DFT results

r²SCAN run on Y2SnC (R-3m), neutral Sn vacancy, 28-atom cell (remark: doubtful: the result may have an error that comes from the set-up or the analysis) finished: mean outward shift of the defect site's first shell of neighbours = -0.114 Å
GGA-PBEsol run on TaReSi (P31m), neutral Re-on-Si antisite (6-fold site), 27-atom cell finished: density of states within about 0.4 eV of the Fermi level = 0.534 states/eV per atom
MACE-MPA-0 (machine-learned potential) run on CaCoMnGe2 (I-4m2), neutral Ge-on-Mn antisite, 25-atom cell, from the pure elements finished: defect formation energy = 0.98 eV
r²SCAN+SOC run on Ti₅Mo₃C₂N₂ (C2, monoclinic), neutral molybdenum monovacancy (V_Mo) (next to 1 C and 2 N), 36 atoms per supercell, pure elements as reference (remark: doubtful: it includes the strain energy of another functional's geometry) finished: defect formation energy = 2.57 eV
r²SCAN run on MgLaNi2As2 (P-3m1), (11-20) surface, 8.2 Å film finished: calculated band gap = 0.00 eV
HSE run on (001) ScZrGe surface (P4/nmm, tetragonal), 15.0 Å thick film finished: work function = 3.11 eV
SevenNet-0 (machine-learned potential) run on NiZnGa (Pmmm), neutral Zn interstitial, 36-atom cell, from the pure elements finished: defect formation energy = -0.14 eV
DFT-LDA run on (100) RuZn₃ surface (I4/mmm, tetragonal), 5.6 Å thick film finished: density of states within about 0.2 eV of the Fermi level = 0.844 states/eV per atom
GGA-PBEsol run on Ba₃MnN₃ (P6₃/m, hexagonal), barium-site calcium (Ca_Ba), 1/12 substitution finished: density of states within about 0.4 eV of the Fermi level = 0.496 states/eV per atom, spin polarisation near the Fermi level = 45.67 %, largest spin moment on one atom = 0.792 μB
DSH run on cubic hafnium(IV) nitride finished: calculated widest gap near the Fermi level = 1.950 eV, calculated gap between filled and empty levels = 1.950 eV; vs lab value: band gap = 1.8 eV (cubic Th3P4 type, nearly direct; spectroscopy combined with theory, soft X-ray spectroscopy)
BEEF-vdW run on (010) Y₆C₂N surface (C2/m, monoclinic), 7.1 Å thick film finished: work function = 3.09 eV
N12 run on zinc telluride (P6₄22, hexagonal), zinc-site tantalum (Ta_Zn), 1/12 substitution (remark: doubtful) finished: net spin moment of the cell = 0.286 μB, largest spin moment on one atom = 0.135 μB
GGA-PBEsol run on MgCd₂Zn₃Se₆ (Cm, monoclinic), cadmium-site gold (Au_Cd) (site 2 of 2), 1/6 substitution finished: substitution energy = 2.03 eV
rSCAN run on CoFe (R3̄m, rhombohedral) finished: net moment = 2.42 μB/atom; vs lab value: CoFe (Pm-3m): net moment = 2.42 μB/atom (at room temperature, by vibrating sample magnetometry, on an annealed powder)
r²SCAN run on SrPdP (I41md), (100) surface, 8.4 Å film finished: density of states within about 0.2 eV of the Fermi level = 0.623 states/eV per atom
HSE run on Pt₂S₂SeTe (Cm, monoclinic), platinum-site bismuth (Bi_Pt) (next to 1 S, 2 Se and 3 Te), 1/12 substitution finished: density of states within about 0.4 eV of the Fermi level = 0.133 states/eV per atom